formula  symmetry  system  method  remark  average volume per atom [Å³/atom]  experiment
tetragonal Pt4Ni5  I4/mmm, #139  +0.8% isotropic strain within the (001) plane  PBEsol  -  13  -
tetragonal Ag2FeCuP2O8  P-4, #81  -1.5% uniaxial deformation along [001]  SevenNet-0 (machine-learned potential)  doubtful: it relaxed to a cell whose proportions differ from the given one's by over 8%  14  -
orthorhombic CoNiSi  Pnma, #62  at 15 GPa  PBEsol  -  10  -
LaAlH6  R-3m  -  TM  -  9  -
tetragonal TiCo4Ge3  I4/mmm, #139  +1.2% isotropic strain within the (001) plane  PBEsol  -  12  -
tetragonal TaMnPd6  P4/mmm, #123  at 10 GPa  r²SCAN  -  14  -
tetragonal Nb3MoRu2  P4/mmm, #123  +1% isotropic strain within the (001) plane  BEEF-vdW  -  17  -
orthorhombic Ta2Al3  Cmcm, #63  at 5 GPa  r²SCAN  -  16  -
monoclinic Y2Sn3Si2  C2/m, #12  -  PBEsol  -  23  -
rhombohedral YBO3  R-3c, #167  -  SevenNet-l3i5 (machine-learned potential)  -  12  YBO3 (Cmcm): volume = 10.89 Å³/atom (diffraction)
cubic Co2O3  Ia-3, #206  -  PBEsol  -  9  -
anticotunnite Mg2Ge  -  -  r²SCAN  -  20  -